Calculated properties

According to r2SCAN+rVV10, CaB₂C₆ (Fmm2, No. 42) has an atomic volume of 11 Å³/atom.
According to r2SCAN, theta-TaN (P6̄m2, No. 187) has an atomic volume of 11 Å³/atom. In the lab, it shows a volume of 10.78 Å³/atom (diffraction).